## K2 Mn1 S2 (space group Ibam, #72), fixed Rb2MnS2 cell
GGA-PBEsol results
largest on-site spin moment: 4.485 μB
experimental value: unstrained K2 Mn1 S2 (orthorhombic K2 Mn1 S2 type, Ibam): ordered moment 2.279 μB (single crystal, for Mn, 4 K, single-crystal neutron diffraction)

## Mo1 S6 Sn2 (space group C2/m, #12), (001) in-plane biaxial strain of -2.4%
HSE results
largest on-site spin moment: 1.702 μB

## Cr1 Cu1 Mn1 O4 (space group Imma, #74)
PBE+U results
largest on-site spin moment: 4.410 μB

## O12 Re2 Sr4 V1 (space group R-3, #148)
PBE+U results
largest on-site spin moment: 1.720 μB